{"compound": "WO2Cl2", "space_group": "Pmc21", "method": "M08-SO", "calculated band gap [eV]": 5.98, "experimental value": "WO2Cl2 (Cc): band gap 2.8 eV (UV-vis diffuse reflectance)"}
{"compound": "CdSnSe2", "space_group": "P4/mmm, No. 123", "system": "in the CdPbSe2 lattice", "method": "rVV10", "mean density of states in a window of roughly ±0.2 eV centred on EF [states/eV per atom]": 0.205, "Fermi velocity averaged over the Fermi surface [10⁵ m/s]": 6.710}
{"compound": "LuScIn2N4", "space_group": "R-3m", "method": "r²SCAN", "average volume per atom [A^3/atom]": 12.6}
{"compound": "NaGeP", "space_group": "P3m1, No. 156", "method": "HSE", "calculated band gap [eV]": 1.15}